First-principles data

Task: estimate the PBE+D3(BJ) result for aluminum oxyiodide (AlOI) in No. 59.
Answer: static dielectric constant 11.9

Q: What does GGA-PBE give for zinc tin nitride (ZnSnN$_2$) in No. 166 (remark: without LO-TO splitting)?
A: The highest zone-center phonon is 528 cm⁻¹.

Task: estimate the r²SCAN result for PdPt$_3$Ge$_2$Si$_2$ in No. 6 ((010) plane strained biaxially by -0.75%).
Answer: density of states within about 0.2 eV of the Fermi level 0.242 states/eV per atom, energy relative to the unstrained cell 1.215 meV/atom and mean in-plane stress, positive in tension -1.746 GPa

Q: What does r2SCAN+rVV10 give for La2PbSnO6 in R-3?
A: The volume is 15.7 Å³ per atom.

Q: What does GGA-PBEsol give for GeBi2S2Te2 in I-4m2 (at 8 GPa)?
A: The lattice constant a is 5.678 Å, the lattice constant c is 10.42 Å, the density is 8.008 g/cm³, the mean distance to the nearest neighbour is 2.691 Å, the shortest distance from Te to its first shell of neighbours is 2.893 Å and the longest distance from Te to its first shell of neighbours is 3.160 Å.

Task: estimate the SevenNet-0 (machine-learned potential) result for CdHgZn3S5 in R3m (-0.75% biaxial strain in the (11-20) plane).
Answer: volume 22.5 Å³ per atom

Task: estimate the r²SCAN result for Ni$_2$PtGeSi$_2$ in No. 25.
Answer: volume 13.1 Å³ per atom

Q: What does GGA-PBE give for AgHgIn6 in P-6m2 (-1.5% biaxial strain in the (0001) plane)?
A: The volume is 25.1 Å³ per atom.

Task: estimate the GGA-PBE result for hexagonal yttrium oxide in No. 164 ((0001) plane strained biaxially by +0.5%).
Answer: volume 13.8 Å³ per atom
When unstrained Y2O3 (Ia-3) is measured, the volume is 14.87 Å³/atom (diffraction).

Task: estimate the rSCAN result for ordered Zr$_{0.5}$Ti$_{0.5}$O$_2$ in No. 115 (P = 10 GPa).
Answer: calculated band gap 2.80 eV
When Zr0.5Ti0.5O2 (alloy, Pbcn) at ambient pressure is measured, the band gap is 3.65 eV (diffuse reflectance at room temperature).

Task: estimate the DFT-LDA result for silver (Ag) in No. 166.
Answer: volume 16.0 Å³ per atom
Measurements on Ag (Fm-3m) find a volume of 17.05 Å³/atom (293 K, diffraction).

Q: What does HSE03 give for a nanosheet of GeSSe (in the PtSSe lattice)?
A: The calculated band gap is 0.84 eV.

Task: estimate the HSE03 result for PbK$_4$I$_6$ in No. 55 (in the Tl$_4$PbI$_6$ lattice).
Answer: calculated smallest direct gap 3.623 eV

Q: What does GGA-PBEsol give for Co$_5$IrZrGe$_6$ in No. 35?
A: The volume is 13.2 Å³ per atom.

Task: estimate the DFT-LDA result for RuCoNi2 in Cc.
Answer: magnetic moment 0.62 μB per atom

Q: What does SevenNet-0 (machine-learned potential) give for Al$_2$Ga$_5$SbAs$_6$ in No. 160?
A: The formation energy is -0.34 eV per atom.